We ran r2SCAN+rVV10 on tetragonal MgAu2SiTe4 (space group I-42m) and found that its mean atomic volume is 30.1 Å³ per atom.
We ran r²SCAN on Li4C4Bi (space group R-3m) and found that its mean atomic volume is 15.0 Å³ per atom.
When monoclinic BiCuO2 (space group P21/m) is calculated with r2SCAN+rVV10, the mean atomic volume is 15.8 Å³ per atom.
We ran r²SCAN on rhombohedral ZnPtF6 (space group R-3) and found that its mean atomic volume is 12.3 Å³ per atom. Measurements on it find a volume of 12.37 Å³/atom (diffraction).
When cubic Ti3Sb4O12 (space group I-43d) is calculated with r²SCAN, the mean atomic volume is 16.8 Å³ per atom.
We ran r²SCAN on tetragonal CeBiNSe2 (space group P4/nmm) and found that its mean atomic volume is 24.3 Å³ per atom.
We ran HSE06+D3 on rhombohedral (As2)(S6)2(As4O6)2 (space group R-3m) and found that its mean atomic volume is 25.1 Å³ per atom.
When ErNiZnSi2 (space group P4/nmm) is calculated with r²SCAN, the mean atomic volume is 15.4 Å³ per atom.
When orthorhombic Bi2Ti2O7 (space group Ima2) is calculated with r2SCAN+rVV10, the mean atomic volume is 12.8 Å³ per atom.
When tetragonal Cs4Fe2Ga3Cr3O16 (space group P-4) is calculated with r2SCAN+U, the mean atomic volume is 19.4 Å³ per atom.
When Pb5Cu2Se6 (space group Cm) is calculated with HSE06, the mean atomic volume is 27.5 Å³ per atom.
When monoclinic CuGeO3 (space group P21/c) is calculated with r2SCAN+U, the mean atomic volume is 10.2 Å³ per atom. Measurements on CuGeO3 (Pmma) find a volume of 11.95 Å³/atom (diffraction).